Calculated properties

Formula  Symmetry  System  experimental value  Functional  Remark  Result
PtPd3Ni2Si3  Amm2  (010) surface, 10.6 Å film  -  PBEsol  -  work function φ 4.8 eV
MnCdTe2  P-3m1  -  -  LDA  -  average DOS within approximately ±0.2 eV of the Fermi level 0.684 states/eV per atom; average v_F 3.720 10⁵ m/s; spin polarisation near the Fermi level -10.27 %; largest local spin magnetic moment μ_spin 3.798 μB
AlGa2In3As6  P3m1  -  -  HSE06  -  calculated band gap 0.7 eV
tetragonal SRO  I4/mcm  -  SrRuO3 (orthorhombic, Pnma): density = 6.484 g/cm³  PBE  -  length of lattice vector a 5.560 Å; c lattice constant 8.045 Å; mass per unit volume 6.322 g/cm3; mean nearest-neighbour (NN) spacing 2.116 Å; mean bond length at the Ru site for 6-fold coordination 2.004 Å
4H-cadmium iodide  -  2D sheet, 1L  -  PBE+D3(BJ)  -  ionisation energy 6.3 eV
TaTiBa2O6  P4/mmm  neutral O(i), 30-site supercell  -  PBEsol  -  displacement d_max of the most displaced host atom 1.026 Å
SnGe(10-10) surface  P63mc  H-passivated thin film, t = 7.4 Å  -  rev-vdW-DF2  -  ionisation energy 4.7 eV
vacancy-ordered double perovskite rubidium hexaiodoplatinate  -  -  volume = 39.20 Å³/atom (diffraction)  PET-OMAD-S (machine-learned potential)  -  cell volume per atom 38 Å³/atom
1T-tantalum disulfide  -  2D sheet, 1L  -  PBE  doubtful: it includes the strain energy of another functional's geometry  formation energy per atom -1.0 eV per atom
CoPI  Pca21  sheet, 2 layers  -  LDA  -  work function φ 5.1 eV
Ag7Ca2(001) surface  Cmcm  t_film = 14.3 Å  -  PBE  -  average DOS within approximately ±0.2 eV of the Fermi level 0.417 states/eV per atom
GeSSe  -  sheet  -  PBEsol  -  work function φ 5.8 eV